Simulation summary

MGGAC predicts that orthorhombic WTa3 in Immm, orthorhombic has a near-Fermi-level density of states (DOS, window half-width ≈ 0.2 eV) of 0.860 states/eV per atom and a mean carrier speed at the Fermi energy of 5.152 10⁵ m/s.

DFT (PBEsol) gives monoclinic SnZnCu2S3Se in Cc, monoclinic an E_form of -0.39 eV atom⁻¹.

DFT (PBEsol) gives triclinic LuY3S4Te2 in P-1, triclinic (P-1 order with 43% unlike pairs) a harmonic mean of the directional hole effective masses of 0.331 m_0 and a ΔE relative to the C2 configuration of 0.708 meV per atom.

MACE-MPA-0 (machine-learned potential) gives rutile GeO2 a cell volume per atom of 9.7 Å^3/atom. In experiments on GeO2 (P42/mnm), the volume is 9.20 Å³/atom (diffraction).

r2SCAN+SOC predicts that tetragonal TlAg4Sc5 in P4/mmm, tetragonal has a cell volume per atom of 20.5 Å^3/atom.

PET-MAD-S 1.6 (machine-learned potential) gives Ag6CdGa in P4/mmm an arithmetic mean of the Voigt and Reuss shear moduli of 21.45 GPa, an E_Hill of 58.97 GPa, a C11 of 92.88 GPa, a C12 of 71.10 GPa, a C13 of 71.76 GPa and a C33 of 92.63 GPa.

HSE06 hybrid DFT predicts that trigonal SnMg2S4 in P-3m1, trigonal has a CBM effective mass of 0.26 m_0.

DFT-LDA predicts that In2SeS in P-6m2 (-1% biaxial strain in the (0001) plane) has a CBM effective mass of 0.10 m_0.

r2SCAN meta-GGA predicts that orthorhombic AuPt5 in Cmmm, orthorhombic has a crystallographic density D_x of 20.70 g/cm^3, a mean nearest-neighbour distance of 2.784 Å, a length of lattice vector a of 4.000 Å, a b of 11.90 Å, a lattice constant c of 3.952 Å and a mean Pt-site bond distance (CN = 12) of 2.808 Å.

rev-vdW-DF2 predicts that rhombohedral TiSe2 in R-3m, rhombohedral has a cell volume per atom of 22.4 Å^3/atom. Experiment gives TiSe2 (P-3m1) a volume of 21.60 Å³/atom (diffraction).

TPSS gives 3C-SiC in F-43m (remark: doubtful: it includes the strain energy of another functional's geometry) a ΔE relative to P63mc of 0.53 meV per atom.

HSE06 hybrid DFT gives tetragonal Al2CaTe4 in I422, tetragonal (+3% biaxial strain in the (110) plane) a calculated band gap E_g of 2.04 eV.

DFT (PBEsol) gives monoclinic WPbBa2O6 in C2/m, monoclinic a mean Pb-site bond distance (CN = 6) of 2.477 Å.

HISS+SOC predicts that V5In in Cmmm has a calculated band gap E_g of 0.00 eV.

r2SCAN+rVV10 gives C5H8Te3 in C2/c (at 6 GPa) a calculated direct band gap of 0.365 eV.

r2SCAN meta-GGA predicts that rhombohedral AuPd2Nb in R-3m, rhombohedral (on the lattice of VPd2Au) has a C13 of 171.6 GPa, a C33 of 415.9 GPa, a C44 of 65.28 GPa, a Poisson's ratio (Hill) of 0.386, a speed of sound (longitudinal, polycrystalline) of 4.891 km/s and a shear sound speed (polycrystalline) of 2.108 km/s.

r2SCAN meta-GGA predicts that monoclinic Al2Ga4P3As3 in Pm, monoclinic has an E_form of -0.55 eV atom⁻¹.

PET-OMAD-S (machine-learned potential) gives cubic Pt7Sc in Fm-3m, cubic a cell volume per atom of 15.2 Å^3/atom.

rev-vdW-DF2 predicts that trigonal ReTiS4 in P-3m1, trigonal has an E_form of -0.87 eV atom⁻¹.

MACE-MPA-0+D3(BJ) (machine-learned potential) gives monoclinic Zn2SO4 in P2/c, monoclinic a cell volume per atom of 14.4 Å^3/atom.

r2SCAN meta-GGA gives tetragonal Pt8Hf in I4/mmm, tetragonal a crystallographic density D_x of 20.50 g/cm^3, a mean nearest-neighbour distance of 2.782 Å, a length of lattice vector a of 8.432 Å, a lattice constant c of 3.963 Å and a mean Hf-site bond distance (CN = 12) of 2.789 Å. Experiment gives it a = 8.4, c = 3.955 Å (polycrystal, X-ray diffraction at room temperature).

r2SCAN+D3(BJ) predicts that monoclinic OsHBr2Cl4 in C2/m, monoclinic (-3% biaxial strain in the (100) plane, other dimensions held) has a magnetization M of 0.38 μB/atom.

HSE06+D3(BJ) gives triclinic PtZr2HfSe8 in P1, triclinic (remark: doubtful: it includes the strain energy of another functional's geometry) a ΔE relative to the P2/m configuration of 17.32 meV per atom.

PBE0 predicts that tetragonal TiHgCu2S4 in I-42m, tetragonal has a calculated band gap E_g of 1.98 eV.

r2SCAN meta-GGA gives Fe2Pt7 in P-62m a magnetization M of 1.00 μB/atom.

DFT (PBEsol) predicts that orthorhombic Ga5N2P2As in Imm2, orthorhombic (+1% uniaxial strain along [010]) has a cell volume per atom of 16.6 Å^3/atom.

MVS gives orthorhombic Be2AsN3 in Cmc21, orthorhombic a harmonic mean of the directional hole effective masses of 0.680 m_0.

DFT (PBEsol) predicts that W2Ru5Ir in Amm2 has a Debye temperature Θ_D from the average sound velocity of 490.4 K.

DFT-LDA gives triclinic HgCaBaP2 in P1, triclinic (P1 order with 57% unlike pairs) (remark: doubtful: it includes the strain energy of another functional's geometry) a ΔE relative to the Cmc21 configuration of 57.55 meV per atom.

mBEEF predicts that rhombohedral InKC2O6 in R-3, rhombohedral has a median optical excitation energy of 12.03 eV.

PET-OMat-S (machine-learned potential) predicts that rhombohedral NbCu3S3Se in R3m, rhombohedral has an E_form of -0.59 eV atom⁻¹.

HSE06 hybrid DFT gives tetragonal GaFeV in I4mm, tetragonal a calculated band gap E_g of 0.00 eV.